Calculated properties

IrO2 (space group P42/mnm) | r2SCAN | mean atomic volume 10.6 Å3/atom [measured: volume = 10.68 Å³/atom (diffraction)]